DFT results

Calculations on LuF3 (Pm-3m) with HSE yield a lattice constant a of 4.283 Å.
Calculations on a tellurium dopant on a bismuth site (site 2 of 2) in Bi₆Y₅La (C2/m) (1 in 18) with r²SCAN yield a lattice constant a of 7.805 Å, a lattice constant b of 13.53 Å, a lattice constant c of 7.808 Å, a mean distance from the doped site to its 6 nearest neighbours of 3.224 Å and a change in volume per atom of -0.300 %.
Calculations on a (110) thin film of HgCa (about 10 Å thick) with GGA-PBEsol yield a lattice constant a of 3.718 Å, a lattice constant b of 5.259 Å, a mean distance to the nearest neighbour of 3.168 Å and a height between the outermost atoms of 8.020 Å.
With r²SCAN, we obtain for a carbon dopant on a boron site in Ni₄YB (P6/mmm) (25% C) a lattice constant a of 4.953 Å, a lattice constant c of 6.845 Å, a mean distance from the doped site to its 6 nearest neighbours of 1.979 Å and a change in volume per atom of -0.399 %.
With r²SCAN, we obtain for NbTi₃Ge₅Si₃ (P2) a lattice constant a of 4.933 Å, a lattice constant b of 8.490 Å and a lattice constant c of 5.008 Å.
Calculations on a hafnium dopant on a titanium site in TiAg₄Te₄ (I4̄2m) (1 in 4) with r²SCAN yield a lattice constant a of 6.464 Å, a lattice constant c of 12.77 Å, a mean distance from the doped site to its 4 nearest neighbours of 2.767 Å and a change in volume per atom of 0.812 %.
With r²SCAN, we obtain for Ag substituting for In (next to 4 Au, 3 Sb and 3 Sn) in Au4In3SnSb4 (Cm) (1 in 9) a lattice constant a of 8.051 Å, a lattice constant b of 4.650 Å, a lattice constant c of 16.29 Å, a mean distance from the doped site to its 10 nearest neighbours of 3.109 Å and a change in volume per atom of -0.993 %.
With r²SCAN, we obtain for Mo substituting for V (site 1 of 9) in V9Te8 (P1) (1 in 18) a lattice constant a of 7.131 Å, a lattice constant b of 7.224 Å, a lattice constant c of 7.576 Å, a mean distance from the doped site to its 8 nearest neighbours of 2.726 Å and a change in volume per atom of 0.344 %.
Calculations on a cadmium dopant on an indium site in rock-salt indium monoarsenide (Fm3̄m) (1 in 16) with GGA-PBEsol yield a lattice constant a of 5.648 Å, a mean distance from the doped site to its 6 nearest neighbours of 2.833 Å and a change in volume per atom of -0.414 %.
With r²SCAN, we obtain for a manganese dopant on a germanium site in Zr₃GeO₈ (I4̄2m) (1 in 4) a lattice constant a of 5.020 Å, a lattice constant c of 10.48 Å, a mean distance from the doped site to its 4 nearest neighbours of 1.813 Å and a change in volume per atom of 0.039 %.
With r²SCAN, we obtain for a zinc dopant on a germanium site in wurtzite-derived magnesium germanium nitride (1 in 8) a lattice constant a of 5.554 Å, a lattice constant b of 6.612 Å, a lattice constant c of 5.166 Å, a mean distance from the doped site to its 4 nearest neighbours of 1.982 Å and a change in volume per atom of 1.037 %.
Calculations on Y substituting for Sr (17-fold site) in Sr3Mg3In8 (Immm) (11.1% Y) with r²SCAN yield a lattice constant a of 4.834 Å, a lattice constant b of 10.83 Å, a lattice constant c of 14.49 Å, a mean distance from the doped site to its 17 nearest neighbours of 3.648 Å and a change in volume per atom of -1.146 %.
With GGA-PBEsol, we obtain for Sc substituting for Ta in C15 TaV2 (Fd-3m) (25% Sc) a lattice constant a of 7.102 Å, a mean distance from the doped site to its 16 nearest neighbours of 3.005 Å and a change in volume per atom of 2.185 %.
With r²SCAN, we obtain for Fe substituting for Cu in NbPd6Cu (P4/mmm) (1 in 4) a lattice constant a of 3.908 Å, a lattice constant c of 7.741 Å, a mean distance from the doped site to its 12 nearest neighbours of 2.747 Å and a change in volume per atom of 0.214 %.
Experimentally, Nb2O5 (phase not stated) has a density of 4.6 g/cm³ (given as specific gravity). Calculations on Nb2O5 (P-1) with r²SCAN yield a lattice constant a of 3.823 Å, a lattice constant b of 3.976 Å, a lattice constant c of 6.728 Å, a density of 4.501 g/cm³, a mean distance to the nearest neighbour of 1.857 Å and a mean distance from Nb to its 6 nearest neighbours of 2.010 Å.
With r²SCAN, we obtain for a gallium dopant on an indium site (site 1 of 2) in In₃CuAu₁₂ (P4/mmm) (1 in 6) a lattice constant a of 4.154 Å, a lattice constant c of 16.39 Å, a mean distance from the doped site to its 12 nearest neighbours of 2.916 Å and a change in volume per atom of -0.827 %.
Calculations on Pd₁₂Zr₃Sc (P4/mmm) with r²SCAN yield a lattice constant a of 3.990 Å and a lattice constant c of 15.97 Å.
Calculations on Ga₅RuSc (P4/mmm) with r²SCAN yield a lattice constant a of 4.210 Å and a lattice constant c of 6.659 Å.
With r²SCAN, we obtain for Sb substituting for Se (site 2 of 2) in Cd3S2Se (R3) (1 in 4) a lattice constant a of 7.317 Å, a lattice constant c of 20.98 Å, a mean distance from the doped site to its 4 nearest neighbours of 2.766 Å and a change in volume per atom of 1.693 %.
With r²SCAN, we obtain for Nb₆TaHf (Amm2) a lattice constant a of 4.633 Å, a lattice constant b of 6.720 Å and a lattice constant c of 9.513 Å.
Calculations on Be substituting for Co in L12 TaCo3 (Pm-3m) (4.17% Be) with r²SCAN yield a lattice constant a of 3.598 Å, a mean distance from the doped site to its 12 nearest neighbours of 2.539 Å and a change in volume per atom of -0.226 %.
With r²SCAN, we obtain for Zn₅Sc₆Si (Cmmm) a lattice constant a of 4.689 Å, a lattice constant b of 14.12 Å, a lattice constant c of 6.614 Å, a density of 4.737 g/cm³, a mean distance to the nearest neighbour of 2.822 Å and a mean distance from Zn to its 8 nearest neighbours of 2.878 Å.
With r²SCAN, we obtain for Ta substituting for Ru in Sr3CoRuO6 (R-3c) (1 in 4) a lattice constant a of 9.677 Å, a lattice constant c of 11.04 Å, a mean distance from the doped site to its 6 nearest neighbours of 1.990 Å and a change in volume per atom of 1.452 %.
With r²SCAN, we obtain for SrTa2O6 (P4/mmm) a lattice constant a of 3.933 Å and a lattice constant c of 7.970 Å.
When Tl2Pd3Se2 (R-3m) is measured, a = 5.774, c = 14.781 Å (diffraction). Calculations on Tl₂Pd₃Se₂ (R3̄m) with r²SCAN yield a lattice constant a of 5.848 Å and a lattice constant c of 15.07 Å.
With r²SCAN, we obtain for a lead dopant on an aluminum site in NiAs-type aluminium arsenide (P6₃/mmc) (1 in 18) a lattice constant a of 3.782 Å, a lattice constant c of 6.001 Å, a mean distance from the doped site to its 6 nearest neighbours of 2.802 Å and a change in volume per atom of 2.825 %.
Experiment gives AuNa2Sb (Cmcm) a = 9.279 Å (on the paper's own axes). Calculations on AuNa₂Sb (Cmcm) with r²SCAN yield a lattice constant a of 9.256 Å, a lattice constant b of 7.513 Å and a lattice constant c of 5.910 Å.
With r²SCAN, we obtain for AgIn3 (Pm-3m) a lattice constant a of 6.721 Å.
Calculations on Ga₂CuSc (P4/mmm) with r²SCAN yield a lattice constant a of 3.994 Å and a lattice constant c of 3.982 Å.
With r²SCAN, we obtain for a gold dopant on an iridium site in IrY₂Si (C2) (1 in 7) a lattice constant a of 4.140 Å, a lattice constant b of 10.58 Å, a lattice constant c of 4.047 Å, a mean distance from the doped site to its 2 nearest neighbours of 2.640 Å and a change in volume per atom of 0.766 %.
With r²SCAN, we obtain for Ga₃NbZr₄ (I4/mcm) a lattice constant a of 10.77 Å and a lattice constant c of 5.303 Å.
With r²SCAN, we obtain for Al₅NiPd₄ (P4/mmm) a lattice constant a of 2.998 Å and a lattice constant c of 15.27 Å.